CePt2 [Fd-3m] / optB88-vdW (remark: in its own antiferromagnetic order) / net magnetization 0.00 μ_B/atom
YbTe [Fm-3m] / PBE+D3 / bulk modulus B 44 GPa [lab value: bulk modulus 46 GPa]
CaI2 [P-3m1] / PBE0 / calculated lowest direct bandgap 6.10 eV
defect chalcopyrite ZnGa2S4 / HSE06+D3 / formation energy per atom -0.89 eV/atom
β-HfB2O5 / vdW-DF3-opt2 / formation energy per atom -3.01 eV/atom
NaCl-type BaSe / AM05 (remark: without LO-TO splitting) / highest phonon wavenumber at q = 0 (without LO–TO splitting) 101 cm-1 [lab value: highest zone-centre phonon 100 cm⁻¹ (infrared reflection TO mode)]
rhombohedral B4C / r²SCANh / atomic volume 7.3 Å^3/atom
C40 NbSi2 [P6222] / GGA-PBEsol / formation energy per atom -0.66 eV/atom [lab value: formation enthalpy -138.1 kJ/mol (hexagonal, 298 K)]